DFT results

PbSbO$_{2}$F (P2$_{1}$/m, #11) by hybrid DFT (HSE06) (remark: without LO-TO splitting) -> highest zone-center phonon 638 cm⁻¹
Ti4Ni4In2BiSb (I-4), -1.5% biaxial strain in the (001) plane by hybrid DFT (HSE06) (remark: without LO-TO splitting) -> highest zone-center phonon 280 cm⁻¹
BiLaBa$_{2}$O$_{6}$ (Fm-3m, #225) by MACE-MPA-0+D3(BJ) (machine-learned potential) (remark: without LO-TO splitting) -> highest zone-center phonon 696 cm⁻¹
yellow HgI$_{2}$ (Cmc2$_{1}$, #36), pressurized to 2 GPa by HSE06+D3 (remark: without LO-TO splitting) -> highest zone-center phonon 198 cm⁻¹; vs expt.: HgI2 (red, P42/nmc) at ambient pressure: highest zone-centre phonon 144 cm⁻¹ (single crystal, B1g mode; some weaker modes not observed, Raman)
Ag$_{2}$PtNiO$_{4}$ (P2/m, #10), -1.5% [010] uniaxial strain by DFT (PBEsol) (remark: without LO-TO splitting) -> highest zone-center phonon 658 cm⁻¹
PdLaAs (P6$_{3}$/mmc, #194) by hybrid DFT (HSE06) (remark: without LO-TO splitting) -> highest zone-center phonon 205 cm⁻¹
BaSi6N8O (Imm2), -1.2% biaxial strain in the (001) plane by DFT (r2SCAN) (remark: without LO-TO splitting) -> highest zone-center phonon 1190 cm⁻¹
PtSb$_{2}$ (Fm-3m, #225) by DFT (r2SCAN) (remark: without LO-TO splitting) -> highest zone-center phonon 127 cm⁻¹; vs expt.: PtSb2 (Pa-3): highest zone-centre phonon 202 cm⁻¹ (single crystal, 295 K, far-infrared reflectivity)
SnPb$_{4}$S$_{4}$Se (R-3m, #166) by DFT (r2SCAN) (remark: without LO-TO splitting) -> highest zone-center phonon 231 cm⁻¹
In$_{2}$O$_{3}$ (R-3, #148) by r2SCAN+D3(BJ)-ATM (remark: without LO-TO splitting) -> highest zone-center phonon 617 cm⁻¹; vs expt.: In2O3 (Ia-3): highest zone-centre phonon 636 cm⁻¹ (at 10 K, by Raman spectroscopy, on a single crystal)
Cd4Co (I4/m), +2.25% biaxial strain in the (001) plane by DFT (PBEsol) (remark: without LO-TO splitting) -> highest zone-center phonon 206 cm⁻¹
Li2AgCl3 (Immm) by DFT (r2SCAN) (remark: without LO-TO splitting) -> highest zone-center phonon 378 cm⁻¹
ZrHfCa$_{2}$SbP$_{3}$ (Pm, #6), +1% isotropic strain within the (001) plane by PET-MAD-S 1.6 (machine-learned potential) (remark: without LO-TO splitting) -> highest zone-center phonon 307 cm⁻¹
Ta2Si (I4/mcm) by SevenNet-l3i5 (machine-learned potential) (remark: without LO-TO splitting) -> highest zone-center phonon 392 cm⁻¹
MoPtAl2 (P4/mmm), on the lattice of MoCuAl2 by DFT (r2SCAN) (remark: doubtful: differences from other cells or methods may come from unequal k-meshes, smearings or other settings; without LO-TO splitting) -> highest zone-center phonon 384 cm⁻¹
NaLi2BrI2 (I4/mmm), at 4 GPa by DFT (r2SCAN) (remark: without LO-TO splitting) -> highest zone-center phonon 223 cm⁻¹
Al$_{2}$GaB$_{2}$As$_{5}$ (R3m, #160) by DFT (PBEsol) (remark: without LO-TO splitting) -> highest zone-center phonon 652 cm⁻¹
CoNiO$_{2}$ (R-3m, #166) by hybrid DFT (HSE06) (remark: without LO-TO splitting) -> highest zone-center phonon 787 cm⁻¹
InCuGeS$_{4}$ (I-4, #82), +2% isotropic strain within the (100) plane by DFT (r2SCAN) (remark: without LO-TO splitting) -> highest zone-center phonon 374 cm⁻¹
MgCd$_{2}$S$_{2}$Te (I-4m2, #119) by SevenNet-l3i5 (machine-learned potential) (remark: without LO-TO splitting) -> highest zone-center phonon 302 cm⁻¹
Zn$_{2}$CaSi$_{2}$ (I4/mmm, #139) by DFT (r2SCAN) (remark: without LO-TO splitting) -> highest zone-center phonon 460 cm⁻¹
In$_{3}$CdBa (I-4m2, #119), -2% [100] uniaxial strain by DFT (r2SCAN) (remark: without LO-TO splitting) -> highest zone-center phonon 158 cm⁻¹
AuSr$_{2}$O$_{2}$Br (R-3m, #166) by BEEF-vdW (remark: without LO-TO splitting) -> highest zone-center phonon 542 cm⁻¹
Pt$_{3}$Ir$_{6}$ZrHf$_{2}$ (C2/m, #12), +1.5% isotropic strain within the (001) plane by DFT (r2SCAN) (remark: without LO-TO splitting) -> highest zone-center phonon 212 cm⁻¹
CsRbThPbS4 (P2/m) by DFT (PBEsol) (remark: without LO-TO splitting) -> highest zone-center phonon 286 cm⁻¹
CH3Cl (Cmc21), at 6 GPa by optB88-vdW (remark: without LO-TO splitting) -> highest zone-center phonon 3106 cm⁻¹
Ni2InAuSn2 (P-4m2) by hybrid DFT (HSE06) (remark: without LO-TO splitting) -> highest zone-center phonon 212 cm⁻¹
ZrRaO$_{3}$ (Pm-3m, #221) by DFT (PBEsol) (remark: without LO-TO splitting) -> highest zone-center phonon 458 cm⁻¹
TiZrS$_{4}$Br$_{4}$ (C2, #5) by rVV10 (remark: without LO-TO splitting) -> highest zone-center phonon 533 cm⁻¹
ordered GeSe$_{0.8}$Te$_{0.2}$ (Immm, #71) by PET-OMat-S (machine-learned potential) (remark: without LO-TO splitting) -> highest zone-center phonon 163 cm⁻¹
VSr$_{3}$PO$_{8}$ (R3m, #160) by PBE0 (remark: without LO-TO splitting) -> highest zone-center phonon 1055 cm⁻¹
InCuHgSiS4 (I-4), on the lattice of AgCuHgSiS4 by DFT (PBEsol) (remark: without LO-TO splitting) -> highest zone-center phonon 523 cm⁻¹